Bi2RuFeO6 (space group C2/m), at 4.5 GPa | AM05 | total magnetic moment per atom: 0.4 Bohr magnetons per atom
PbWS2Te2 (space group P3m1) | rev-vdW-DF2 | volume per atom: 24 A^3/atom
VNbO4 (space group Cmmm), -4.5% uniaxial strain along [100], other dimensions held | DFT-PBE | density of electronic states g(E) within roughly 0.2 eV on either side of the Fermi level: 0.657 states/eV per atom | spin polarization P close to the Fermi level: 84.79 % | largest atomic spin magnetic moment: 1.180 Bohr magnetons
rock salt HfN, +0.5% biaxial strain in the (001) plane | DFT-PBEsol | volume per atom: 11 A^3/atom [experiment: unstrained HfN (Fm-3m): volume = 11.53 Å³/atom (diffraction)]
Li5TaO5 (space group C2/m), +0.75% uniaxial strain along [100] | DFT-PBE | strain-induced change in total energy: 0.247 meV atom⁻¹ | axial stress under uniaxial loading (tensile positive): 1.060 GPa
Cr2AlNbTe6 (space group R3) | DFT-PBE (remark: doubtful: it includes the strain energy of another functional's geometry) | formation energy per atom: -0.2 eV per atom
AgAu2 (space group Immm), -4.5% biaxial strain in the (001) plane | TPSS (remark: doubtful) | average electron speed at the Fermi level: 11.89 10⁵ m/s
WSeTe (space group P-6m2), +2% biaxial strain in the (0001) plane | PBE+D3(BJ) | strain-induced change in total energy: 10.20 meV atom⁻¹ | mean in-plane normal stress in the tension-positive convention: 3.645 GPa
Al2NP (space group R3m), +1.5% biaxial strain in the (0001) plane | DFT (LDA) (remark: without LO-TO splitting) | highest-frequency Γ mode without LO–TO splitting: 651 cm-1
hexagonal perovskite RbNiCl3, +1% uniaxial strain along [0001] | PET-OMat-S+D3(BJ) (machine-learned potential) | volume per atom: 24 A^3/atom [experiment: unstrained RbNiCl3 (P63/mmc): volume = 24.74 Å³/atom (diffraction)]
γ-TiAl (space group P4/mmm) | PET-OMat-S (machine-learned potential) | lowest zone-centre optic mode frequency (negative when imaginary): 266.4 cm-1
GaAlN2 (space group Cm), -3.6% biaxial strain in the (100) plane | DFT-PBE | conduction-band effective mass: 0.25 m₀
MnFe5 (space group P2/m), -0.5% biaxial strain in the (010) plane | MEAM (force field) | strain-induced change in total energy: 0.631 meV atom⁻¹ | mean in-plane normal stress in the tension-positive convention: -1.719 GPa
Rb3K3Ag2O2 (space group P-4m2) | PBE0 | theoretical direct gap Eg,dir: 1.782 eV
Er4Co3Ga16 (space group P4/mmm) | DFT-PBE | formation energy per atom: -0.5 eV per atom
CdSb2SnS6, freestanding sheet | DFT-PBEsol | formation energy per atom: -0.1 eV per atom
Ba3SnTi2O9 (space group P4/mmm) | DFT-PBEsol | theoretical band gap Eg: 1.7 eV
TaNb3N4 (space group Imm2), -2.4% biaxial strain in the (001) plane | DFT-PBEsol | density of electronic states g(E) within roughly 0.2 eV on either side of the Fermi level: 0.193 states/eV per atom | strain-induced change in total energy: 28.75 meV atom⁻¹ | mean in-plane normal stress in the tension-positive convention: -18.58 GPa
Cd2ZnS3 (space group I-4m2), +1.5% biaxial strain in the (001) plane | AM05 | strain-induced change in total energy: 2.012 meV atom⁻¹ | mean in-plane normal stress in the tension-positive convention: 0.887 GPa
Ni8In3Bi (space group P-6m2), at 1.5 GPa | SevenNet-0 (machine-learned potential) | volume per atom: 14 A^3/atom
CrSi2-type TaGe2, +1% uniaxial strain along [0001] | DFT (r2SCAN) | length of lattice vector a: 4.963 angstrom | lattice constant c: 6.810 angstrom | calculated density: 11.19 g/cc | average nearest-neighbour interatomic distance: 2.678 angstrom | shortest Ge–X distance (X in the first shell): 2.671 angstrom | longest Ge bond length in the first coordination shell: 2.891 angstrom [experiment: unstrained TaGe2 (CrSi2 type, P6222): a = 4.948 Å, density = 11.28 g/cm³ (pycnometric)]
Ba2FeNbO6 (space group P4/mmm), +1.6% biaxial strain in the (110) plane | CHGNet 0.3.0 (machine-learned potential) | volume per atom: 14 A^3/atom
Sc2AlN3 (space group C2/m), -3% uniaxial strain along [100] | DFT-PBEsol | volume per atom: 10 A^3/atom
Tl2InGaSe4 (space group I-42m), +3% uniaxial strain along [001] | DFT-PBE (remark: doubtful) | mean electronic dielectric constant ε∞: 8.960 | long-wavelength index of refraction (isotropic average): 2.993